{"compound": "zinc-blende GaN", "space_group": "F-43m", "lab value": "GaN (P63mc): formation enthalpy = -160 kJ/mol (298 K, thermochemical tables)", "method": "PET-MAD-S 1.6 (machine-learned potential)", "formation enthalpy [eV/atom]": -0.7}
{"compound": "trigonal ordered Ga0.5Al0.5N", "space_group": "P3m1", "system": "P3m1 order with 38% unlike pairs", "method": "GGA-PBE", "formation enthalpy [eV/atom]": -0.9}
{"compound": "rhombohedral TiSi4C5", "space_group": "R3m", "method": "GGA-PBE", "remark": "doubtful: it includes the strain energy of another functional's geometry", "formation enthalpy [eV/atom]": -0.2}
{"compound": "tetragonal Mg3SeTe2", "space_group": "I-4m2", "method": "GGA-PBEsol", "formation enthalpy [eV/atom]": -0.9}
{"compound": "orthorhombic Sc3TaO7", "space_group": "C222_1", "method": "GGA-PBEsol", "formation enthalpy [eV/atom]": -3.4}
{"compound": "orthorhombic SnGe2SiO8", "space_group": "Pmm2", "method": "r²SCAN", "formation enthalpy [eV/atom]": -2.1}
{"compound": "tetragonal ordered AgCl0.5I0.5", "space_group": "P4mm", "method": "PBE+D3(BJ)", "formation enthalpy [eV/atom]": -0.4}
{"compound": "W2MoSi6", "space_group": "C222", "method": "optB88-vdW", "formation enthalpy [eV/atom]": -0.1}
{"compound": "Ta3VO10", "space_group": "Amm2", "method": "GGA-PBEsol", "formation enthalpy [eV/atom]": -2.7}
{"compound": "hexagonal HoFe2Al2Ge", "space_group": "P6/mmm", "method": "GGA-PBE", "formation enthalpy [eV/atom]": -0.4}
{"compound": "corundum-type diindium trioxide", "space_group": "R-3c", "lab value": "formation enthalpy = -925.92 kJ/mol (α, 298 K)", "method": "r²SCAN", "remark": "doubtful: it includes the strain energy of another functional's geometry", "formation enthalpy [eV/atom]": -1.8}
{"compound": "monoclinic Al6N5As", "space_group": "Pm", "method": "GGA-PBE", "remark": "doubtful: it includes the strain energy of another functional's geometry", "formation enthalpy [eV/atom]": -1.1}
{"compound": "cubic antiperovskite Ca3GeO", "space_group": "Pm-3m", "method": "r2SCAN+rVV10", "formation enthalpy [eV/atom]": -1.8}
{"compound": "In2Al3As3Sb2", "space_group": "R3m", "method": "LDA", "remark": "doubtful: it includes the strain energy of another functional's geometry", "formation enthalpy [eV/atom]": -0.2}
{"compound": "monoclinic YScInN3", "space_group": "C2/m", "system": "C2/m order with 71% unlike pairs", "method": "LDA", "remark": "doubtful: it includes the strain energy of another functional's geometry", "formation enthalpy [eV/atom]": -1.4}
{"compound": "trigonal TaW2MoS8", "space_group": "P3m1", "method": "LDA", "remark": "doubtful: it includes the strain energy of another functional's geometry", "formation enthalpy [eV/atom]": -1.1}
{"compound": "trigonal AuInAsI", "space_group": "P3m1", "method": "PBE+D3(BJ)", "formation enthalpy [eV/atom]": 0.0}
{"compound": "hexagonal HfVN2", "space_group": "P-6m2", "method": "GGA-PBEsol", "formation enthalpy [eV/atom]": -1.5}
{"compound": "trigonal HfSnSi2O8", "space_group": "P3", "method": "GGA-PBE", "formation enthalpy [eV/atom]": -2.5}
{"compound": "orthorhombic TiGeO4", "space_group": "Pmn2_1", "method": "SevenNet-0+D3(BJ) (machine-learned potential)", "formation enthalpy [eV/atom]": -2.4}
{"compound": "CaPbTi2O6", "space_group": "I4mm", "method": "MACE-MPA-0 (machine-learned potential)", "formation enthalpy [eV/atom]": -2.9}
{"compound": "HfV", "space_group": "P-6m2", "method": "GGA-PBE", "remark": "doubtful: it includes the strain energy of another functional's geometry", "formation enthalpy [eV/atom]": 0.4}
{"compound": "TiZr4N5", "space_group": "Immm", "method": "r²SCAN", "formation enthalpy [eV/atom]": -2.0}
{"compound": "TiPtS2Se2", "space_group": "P2/m", "method": "PBE+D3(BJ)", "formation enthalpy [eV/atom]": -0.8}